## monoclinic LiO₂Y
PBEsol results
atomic volume: 12.8 Å^3/atom
lab value: volume = 12.87 Å³/atom (diffraction)

## WC (tungsten monocarbide) (space group P6₃mc)
PBE results
atomic volume: 12.7 Å^3/atom
lab value: WC (P-6m2): volume = 10.32 Å³/atom (diffraction)

## Al₄CoPt (space group I422)
MACE-MPA-0 (machine-learned potential) results
atomic volume: 15.1 Å^3/atom

## GeMn₂O₄ (space group Fd3̄m)
PBE results
remark: not the ground state
atomic volume: 11.5 Å^3/atom

## Pb₂SSe (space group P4/mmm), +0.8% uniaxial strain along [001]
PBE results
atomic volume: 28.8 Å^3/atom

## TaRuCN (space group P4/mmm)
r2SCAN results
atomic volume: 10.5 Å^3/atom

## Ag₂FeNiO₄ (space group C2/c)
PBE+U results
atomic volume: 11.5 Å^3/atom

## AsIn₄P₂Sb (space group P4̄m2), -0.75% biaxial strain in the (001) plane
PBE+D3(BJ) results
atomic volume: 28.6 Å^3/atom

## MgSnTa2O8 (space group Amm2)
AM05 results
atomic volume: 13.8 Å^3/atom

## PbSSeTe₂Zn₃ (space group Cm)
LDA results
atomic volume: 26.1 Å^3/atom

## InF3 (space group Pm-3m)
LDA results
atomic volume: 17.0 Å^3/atom
lab value: InF3 (R-3c): volume = 15.19 Å³/atom (diffraction)

## HgZnSSe (space group R3m)
Stillinger-Weber (force field) results
atomic volume: 24.0 Å^3/atom

## Hf₂N₃V (space group I4/mmm)
PBE results
atomic volume: 11.0 Å^3/atom

## ZrP2 (space group Pnma), -0.5% uniaxial strain along [010]
PBEsol results
atomic volume: 16.2 Å^3/atom
lab value: unstrained ZrP2 (Pnma): volume = 16.69 Å³/atom (diffraction)

## Li₂NbO₆Ta (space group P4/m), at 4 GPa
MACE-MPA-0 (machine-learned potential) results
atomic volume: 11.4 Å^3/atom

## HgS₄Zn₃ (space group P4̄m2)
PBEsol results
atomic volume: 20.6 Å^3/atom

## Ir₃LaSi₂ (space group P6/mmm), at 2.5 GPa
PBEsol results
atomic volume: 16.4 Å^3/atom

## Mo₂NbSe₈W (space group Pmm2)
PBE+D3(BJ) results
atomic volume: 20.0 Å^3/atom

## BiS₂Sb₃Te₄ (space group R3m), +1.2% biaxial strain in the (001) plane
PBE+D3(BJ) results
atomic volume: 29.4 Å^3/atom

## Ga₃N₆Sc₂Y (space group Cm)
PET-OMat-S (machine-learned potential) results
atomic volume: 11.6 Å^3/atom

## HfO₆Sr₂Ti (space group I4/m)
PBEsol results
atomic volume: 12.6 Å^3/atom

## AgSTeY (space group R3m)
PBEsol results
atomic volume: 23.6 Å^3/atom

## EuGa₂Ge₄ (space group Cmcm)
PBE+U results
atomic volume: 22.9 Å^3/atom

## Cs₂N₂TeZn₃ (space group P6/mmm)
AM05 results
atomic volume: 29.5 Å^3/atom

## HfO2 (space group Pbca), +0.8% biaxial strain in the (001) plane
PBE results
atomic volume: 11.8 Å^3/atom
lab value: unstrained HfO2 (Pbca): volume = 11.04 Å³/atom (diffraction)

## AlB3N3P (space group Cm), -0.5% uniaxial strain along [001]
LDA results
atomic volume: 8.3 Å^3/atom

## FeOCl-type titanium nitride bromide
r²SCAN+rVV10 results
atomic volume: 18.2 Å^3/atom
lab value: volume = 18.26 Å³/atom (diffraction)

## AlMnNd₃S₇ (space group P6₃)
PBE results
atomic volume: 22.2 Å^3/atom

## Au₂MnNi₂Sr (space group Pnma)
PBE results
atomic volume: 19.1 Å^3/atom

## AgCuBi2 (space group Immm)
MACE-MPA-0 (machine-learned potential) results
atomic volume: 24.5 Å^3/atom

## Ga₂SSe (space group P3̄m1)
CHGNet 0.3.0+D3(BJ) (machine-learned potential) results
atomic volume: 22.3 Å^3/atom

## LiNa₂O₄Sb (space group P6̄m2)
MACE-MPA-0 (machine-learned potential) results
atomic volume: 13.4 Å^3/atom